HSE06 run on Hf3O3N2 (No. 63), Cl-on-O substitution, site 8f at 0 0.04 0.12 finished: (+/0) CTL above the VBM = 3.74 eV, (+/0) CTL below the CBM = 0.84 eV, (0/-) CTL above the VBM = 3.90 eV, (0/-) CTL below the CBM = 0.67 eV
r2SCAN+rVV10 run on 4H-niobium diselenide(0001) surface (No. 187), outermost layer Se, subsurface Nb, Se, Se, Nb, Se and Se finished: work function = 5.63 eV [experiment: NbSe2 (P63/mmc): work function 5.9 eV]
r2SCAN with HSE06 band edges run on SnGe3O8 (Immm), Ge vacancy, site 2b at 0 0.5 0.5, in the growth that favours it most (remark: further charges may be stable) finished: E_form (E_F at midgap) = 8.05 eV
HSE06 run on cubic zinc sulfide, complex formed by a Na-on-Zn substitution and a missing Zn atom (remark: Na_Zn–v_Zn can rearrange into a lower defect) finished: net spin moment at charge -1 = 0 μB, net spin moment at charge -3 = 0 μB
r2SCAN run on MgNiAl4 (No. 51), neutral missing Ni atom, Ni-rich finished: defect formation energy = 2.12 eV
r2SCAN+rVV10 with HSE06 band edges run on Ge3Sb2O9 (No. 176), Cl-on-O substitution, site 12i at 0.1 0.43 0.1, in the growth that favours it most finished: ΔE_f(q = +1) with the Fermi energy at the VBM = -0.64 eV, ΔE_f(q = 0) with the Fermi energy at the VBM = 2.39 eV, ΔE_f(q = -1) with the Fermi energy at the VBM = 3.90 eV
r2SCAN+rVV10 run on orthorhombic germanium selenide finished: heat of formation = -0.21 eV atom⁻¹ [experiment: formation enthalpy -50.3 kJ/mol (298.15 K, fluorine combustion calorimetry)]
r2SCAN+U run on Co2SiO4 (Pnma) finished: heat of formation = -2.07 eV atom⁻¹ [experiment: formation enthalpy -1412 kJ/mol, or -2.0906 eV/atom (olivine, 298.15 K)]
r2SCAN+rVV10 run on AlSiAsS (No. 156) finished: E_exf per unit area = 15.1 meV/Å², E_exf per atom = 43 meV atom⁻¹, exfoliation energy for a more favorable stacking order = 16.3 meV/Å², vacuum level difference between the two sides of the monolayer = 0.79 eV
r2SCAN+rVV10 with HSE06 band edges run on C32H22F10N2O6 (P-1), F vacancy, site 2i at 0.4 0.01 0.69, in equilibrium with the phases into which the crystal would decompose finished: ΔE_f(q = +1) with the Fermi energy at the VBM = 0.77 eV, ΔE_f(q = 0) with the Fermi energy at the VBM = 1.62 eV, ΔE_f(q = -1) with the Fermi energy at the VBM = 3.63 eV
r2SCAN run on kagome CoSn, In at infinite dilution (remark: it replaces Sn) finished: ΔH_soln (at solute saturation) = -0.23 eV, ΔV = 1.0 Å³ per solute atom
r2SCAN run on double perovskite barium zinc tungstate(100) surface, outermost layer half a layer of Ba, subsurface O, from the bulk band edges finished: CBM depth below vacuum = 0.51 eV
HSE06 run on KAsO3 (potassium metaarsenate) (No. 19), (001) facet, outermost layer O, subsurface K, from the bulk band edges finished: CBM depth below vacuum = 2.49 eV
r2SCAN+rVV10 with HSE06 band edges run on BaCaZnP2 (Cmc21), C on P's site, site 4a at 0 0.16 0.55 finished: (0/-) CTL above the VBM = 0.52 eV, (0/-) CTL below the CBM = 0.68 eV
r2SCAN+rVV10 with HSE06 band edges run on alpha-BeI2 (Ibam), Ga on Be's site finished: (+/0) CTL above the VBM = 2.11 eV, (+/0) CTL below the CBM = 2.67 eV, (0/-) CTL above the VBM = 2.33 eV, (0/-) CTL below the CBM = 2.45 eV
HSE06 run on SiO2 (silica) (No. 122), H interstitial finished: (+/0) CTL above the VBM = 5.02 eV, (+/0) CTL below the CBM = 2.69 eV, (0/-) CTL above the VBM = 5.05 eV, (0/-) CTL below the CBM = 2.66 eV